{"formula": "vanadium platinum telluride (VPtTe4)", "sg": "P2/m", "case": "-3% biaxial strain in the (001) plane, other dimensions held", "xc": "PBE", "density of states within about 0.2 eV of the Fermi level [states/eV per atom]": 0.502, "spin polarisation near the Fermi level [%]": 38.16, "largest spin moment on one atom [μB]": 2.007}
{"formula": "FeCoNi2", "sg": "Pmma", "case": "-0.8% biaxial strain in the (001) plane", "xc": "PBEsol", "longest distance from Co to its first shell of neighbours [Å]": 2.482, "strain normal to the (001) plane [%]": 0.574}
{"formula": "gallium tantalum carbide (GaTaC2)", "sg": "P6_3mc", "xc": "PBEsol", "remark": "without LO-TO splitting", "highest zone-center phonon [cm⁻¹]": 831}
{"formula": "hexagonal GaInO3", "case": "+1% biaxial strain in the (0001) plane", "xc": "PET-OMAD-S (machine-learned potential)", "volume [Å³ per atom]": 11.7, "lab value": "unstrained GaInO3 (P63/mmc): volume 11.42 Å³/atom (diffraction)"}